First-principles data

formula & space group & case & functional & remark & result & observed \\
\hline
Nb$_2$BaSrO$_6$ & Fm$\bar{3}$m, no. 225 & - & MACE-MPA-0 (machine-learned potential) & - & formation enthalpy -2.91 eV/atom & - \\
AlScP$_2$ & P3m1, no. 156 & - & rev-vdW-DF2 & - & hole effective mass m$_h$* harmonically averaged over directions 2.315 m₀ & - \\
NbMo2N3 & P-6m2 & +0.5% biaxial strain in the (10-10) plane & PET-OMat-S (machine-learned potential) & - & volume 10.5 Å^3/atom & - \\
fcc molybdenum & - & - & SCAN & - & volume 15.8 Å^3/atom & Mo (Im-3m): volume 15.59 Å³/atom (diffraction) \\
A15 Ta$_3$Ge & - & - & GGA-PBEsol & - & formation enthalpy -0.20 eV/atom & - \\
Fe$_5$B$_2$Si & I4/mcm, no. 140 & - & LDA & - & total magnetic moment per atom 1.03 Bohr magnetons per atom & saturation moment per atom 1.169 μB (tetragonal Cr5B3-type, powder, 10 K, M(H) magnetisation) \\
Tl$_3$GeF$_7$ & P4/mbm, no. 127 & +1.6% biaxial strain parallel to (001) & r²SCAN & - & hole effective mass m$_h$* harmonically averaged over directions 1.220 m₀; E$_{strain}$ 0.631 meV atom⁻¹; average in-plane stress (tensile positive) 0.650 GPa & - \\
MoTiPb$_2$O$_6$ & Fm$\bar{3}$m, no. 225 & - & r²SCAN & doubtful: it includes the strain energy of another functional's geometry & formation enthalpy -2.17 eV/atom & - \\
VMn$_2$BiO$_7$ & Cm, no. 8 & +1% biaxial strain parallel to (001) & GGA-PBE & - & total magnetic moment per atom 0.73 Bohr magnetons per atom & - \\
AgPdPtCo & Pmmm, no. 47 & - & LDA & - & electronic DOS in a window of about ±0.2 eV centered on the Fermi energy 1.593 states/eV per atom; ⟨v$_F$⟩ 2.286 10⁵ m/s; DOS spin polarization near E$_F$ -74.51 %; maximum spin magnetic moment on a single atom 1.971 μ_B & - \\
Zr$_2$BiNaO$_6$ & R3, no. 146 & +2% biaxial strain in (10$\bar{1}$0), no Poisson relaxation & GGA-PBEsol & without LO-TO splitting & ω$_{max}$(Γ) 742 cm-1 & - \\
PtBi2 & P31m & -4.5% biaxial strain in the (0001) plane & GGA-PBEsol & - & average in-plane stress (tensile positive) -5.521 GPa & - \\
Al$_5$PAs$_4$ & R3m, no. 160 & -0.5% biaxial strain parallel to (0001) & GGA-PBEsol & without LO-TO splitting & ω$_{max}$(Γ) 436 cm-1 & - \\
InV$_2$O$_4$ & Fd$\bar{3}$m, no. 227 & at the lattice parameters of V$_2$AlO$_4$ & GGA-PBEsol & - & electronic DOS in a window of about ±0.4 eV centered on the Fermi energy 0.603 states/eV per atom; DOS spin polarization near E$_F$ 30.13 %; maximum spin magnetic moment on a single atom 1.143 μ_B & - \\
NaO3 & I4/mcm & - & GGA-PBE & - & density 2.305 g/cm³; mean nearest-neighbour (NN) spacing 1.675 Å; length of lattice vector a 8.204 Å; c 6.078 Å; avg. NN distance at the Na site (8 neighbors) 2.589 Å & - \\
Sr$_3$BaSi$_4$N$_8$ & Cm, no. 8 & -1.5% biaxial strain parallel to (001) & GGA-PBEsol & - & calculated bandgap energy 2.71 eV & - \\
GaB$_3$N$_3$P & Pmm2, no. 25 & - & PBE+D3(BJ) & - & formation enthalpy -0.35 eV/atom & - \\
SnSi$_4$C$_5$ & I$\bar{4}$m2, no. 119 & - & GGA-PBE & - & average electron effective mass 0.30 m₀ & - \\
TiC (titanium carbide) & P6$_3$/mmc, no. 194 & - & WC & - & electronic DOS in a window of about ±0.2 eV centered on the Fermi energy 0.134 states/eV per atom & - \\
Cd$_2$KRbF$_6$ & Fm$\bar{3}$m, no. 225 & - & HSE06@PBE & - & calculated bandgap energy 4.99 eV & - \\
rutile-type magnesium fluoride & - & +1.6% [110] uniaxial strain & PBEsol+D3 & - & hole effective mass m$_h$* harmonically averaged over directions 2.940 m₀; E$_{strain}$ 1.294 meV atom⁻¹; axial stress under uniaxial loading (tensile positive) 2.942 GPa & - \\
Na3LiS4 & P-3m1 & +2.4% biaxial strain in the (0001) plane, other dimensions held & GW (G0W0 from PBE) & - & calculated bandgap energy 2.98 eV & - \\
MoWV$_2$Nb$_2$ & C2/m, no. 12 & - & SevenNet-0 (machine-learned potential) & - & arithmetic mean of the Voigt and Reuss shear moduli 32.23 GPa; E$_{Hill}$ 91.66 GPa & - \\
ZnPt$_3$Mg$_2$ & R$\bar{3}$m, no. 166 & - & LDA & - & electronic DOS in a window of about ±0.2 eV centered on the Fermi energy 0.417 states/eV per atom & - \\
PtTaS$_4$ & P2/m, no. 10 & - & rev-vdW-DF2 & - & electronic DOS in a window of about ±0.2 eV centered on the Fermi energy 0.581 states/eV per atom & - \\
Fe3PbSn & R-3m & - & SevenNet-l3i5 (machine-learned potential) & - & C$_{44}$ 23.38 GPa & - \\
PtTiS$_2$Se$_2$ & P2/m, no. 10 & at the lattice parameters of SnPtS$_2$Se$_2$ & r²SCAN+rVV10 & - & calculated bandgap energy 0.00 eV & - \\
WS2 & - & sheet, +2% biaxial strain in its plane & GGA-PBE & - & CBM depth below vacuum 4.22 eV & - \\
GaIn$_2$ScO$_6$ & R3, no. 146 & - & r²SCAN & doubtful & hole effective mass m$_h$* harmonically averaged over directions 1.673 m₀ & - \\
Zr$_2$HfGeO$_8$ & P$\bar{4}$m2, no. 115 & P = 10 GPa & optB88-vdW & - & calculated bandgap energy 1.20 eV & - \\
InGdLi$_2$ & Fm$\bar{3}$m, no. 225 & - & GGA-PBE & - & formation enthalpy -0.30 eV/atom & - \\
TiSO$_5$ & Pnma, no. 62 & - & r²SCAN & - & formation enthalpy -2.22 eV/atom & TiSO5 (phase not stated): formation enthalpy -1637 kJ/mol (298 K) \\